First-principles data

At the DFT-r2SCAN level, AgSnF₆ (space group P-1) shows a DOS near E_F (about ±0.2 eV) of 0.610 states/eV per atom. At the DFT (LDA) level, dhcp Pd (space group P63/mmc) shows a DOS near E_F (about ±0.2 eV) of 2.216 states/eV per atom and an avg. Fermi velocity v_F of 2.336 10⁵ m/s. At the DFT (LDA) level, La₂GaAl₂Ge (space group P-6m2) shows a DOS near E_F (about ±0.2 eV) of 0.456 states/eV per atom. According to DFT-HSE06, LaNiGe₂Si (space group I4mm) has a DOS near E_F (about ±0.2 eV) of 0.185 states/eV per atom. At the vdW-DF level, HfZrS₂Te₂ (space group P-3m1) (+1.5% biaxial strain in the (0001) plane) shows a DOS near E_F (about ±0.2 eV) of 0.331 states/eV per atom and an average in-plane normal stress (+ tensile, − compressive) of 1.354 GPa. According to DFT (LDA), D03 Fe₃Ge (+3% biaxial strain in the (110) plane, other dimensions held) has a DOS near E_F (about ±0.2 eV) of 0.955 states/eV per atom, an avg. Fermi velocity v_F of 2.701 10⁵ m/s, a spin polarization around the Fermi energy of -22.81 % and a largest single-site spin moment (m_max) of 2.536 μB. Experiment gives unstrained Fe3Ge (Pm-3m) an ordered moment of 2.2 μB (for Fe, magnetization and Mossbauer spectroscopy). At the rSCAN level, CoNiCuAl2 (space group P3m1) (+3% shear strain between [0001] and [1-100]) shows a DOS near E_F (about ±0.2 eV) of 0.542 states/eV per atom. At the DFT-PBEsol level, Sn3SiGe4 (space group Cm) (at 1.5 GPa) shows a DOS near E_F (about ±0.2 eV) of 0.118 states/eV per atom. According to WC, Y₂PtTe (space group R-3m) has a DOS near E_F (about ±0.2 eV) of 0.583 states/eV per atom and an avg. Fermi velocity v_F of 3.468 10⁵ m/s. At the DFT-PBEsol level, Sr2RuZnO6 (space group C2/m) shows a DOS near E_F (about ±0.2 eV) of 0.435 states/eV per atom, a spin polarization around the Fermi energy of 93.70 %, a G_H of 27.78 GPa, a Young's modulus (Voigt–Reuss–Hill average) of 78.40 GPa, a largest single-site spin moment (m_max) of 1.060 μB and a Poisson's ratio (Hill) of 0.411. According to rev-vdW-DF2, Hf₃SSeTe₄ (space group P3m1) has a DOS near E_F (about ±0.2 eV) of 0.197 states/eV per atom. According to DFT-PBEsol, Ba₂CrO₄ (space group I4/mmm) has a DOS near E_F (about ±0.2 eV) of 0.438 states/eV per atom, a spin polarization around the Fermi energy of 98.51 % and a largest single-site spin moment (m_max) of 1.675 μB.